Simulation summary

Task: estimate the GW (G0W0@r2SCAN) result for Mg-site In in wurtzite-derived Mg₂PN₃ (1/16 substitution).
Answer: calculated maximum bandgap in the neighbourhood of the Fermi energy 2.516 eV and calculated occupied-unoccupied gap 1.395 eV
As measured, undoped Mg2PN3 (Cmc21) has a band gap of 5.0 eV (powder, diffuse reflectance).

Q: What does MN15 give for Sc₂InN₃ in P2/m?
A: The calculated maximum bandgap in the neighbourhood of the Fermi energy is 3.492 eV and the calculated occupied-unoccupied gap is 3.492 eV.

Q: What does r2SCAN+rVV10 give for Cd₃SnTe₄ in I4̄2m?
A: The calculated maximum bandgap in the neighbourhood of the Fermi energy is 0.880 eV and the calculated occupied-unoccupied gap is 0.880 eV.

Task: estimate the DFT-PBEsol result for neutral Ag on the Cu site in AgCu₂VSe₄ in P4̄2m (simulation box of 32 atoms).
Answer: calculated maximum bandgap in the neighbourhood of the Fermi energy 0.638 eV and calculated occupied-unoccupied gap 0.638 eV

Q: What does DFT-HSE06 give for Mg₇PTe₈ in P1 (pair in the middle configuration)?
A: The calculated maximum bandgap in the neighbourhood of the Fermi energy is 1.649 eV and the calculated occupied-unoccupied gap is 1.649 eV.

Q: What does r2SCAN+rVV10 give for Ga-site Sn (site 3 of 3) in InGa₄Al₃P₈ in Pm (1/8 substitution)?
A: The calculated maximum bandgap in the neighbourhood of the Fermi energy is 1.532 eV and the calculated occupied-unoccupied gap is 0.000 eV.

Q: What does DFT-HSE06 give for Rb-site Sr in Rb₂AsH in Cmcm (1/16 substitution) (remark: doubtful)?
A: The calculated maximum bandgap in the neighbourhood of the Fermi energy is 1.093 eV and the total spin magnetic moment of the cell is 1 Bohr magnetons.

Q: What does DFT-HSE06 give for Mg-site Au (site 2 of 2) in Mg₂Cd₄SeTe₅ in Pmm2 (1/4 substitution)?
A: The calculated maximum bandgap in the neighbourhood of the Fermi energy is 1.350 eV and the calculated occupied-unoccupied gap is 0.000 eV.

Task: estimate the DFT-r2SCAN result for Sr₃Ca₅LuAs₆ in C2/m (distant pair).
Answer: calculated maximum bandgap in the neighbourhood of the Fermi energy 1.952 eV and calculated occupied-unoccupied gap 0.000 eV

Task: estimate the DFT (LDA) result for Mg₂ZrO₄ in I4₁/amd.
Answer: calculated maximum bandgap in the neighbourhood of the Fermi energy 4.498 eV and calculated occupied-unoccupied gap 4.498 eV

Q: What does MN15 give for Ru substituting for Ge in chalcopyrite CdGeAs2 in I-42d (10% Ru) (remark: doubtful)?
A: The calculated maximum bandgap in the neighbourhood of the Fermi energy is 1.903 eV and the calculated occupied-unoccupied gap is 1.903 eV.
In experiments on undoped CdGeAs2 (I-42d), the band gap is 0.53 eV.

Task: estimate the DD-r2SCANH result for Se-site Bi (site 1 of 3) in La₃CuSnSe₇ in P6₃ (1/14 substitution).
Answer: calculated maximum bandgap in the neighbourhood of the Fermi energy 1.377 eV, calculated occupied-unoccupied gap 0.000 eV, total spin magnetic moment of the cell 1 Bohr magnetons and largest local spin magnetic moment μ_spin 0.302 Bohr magnetons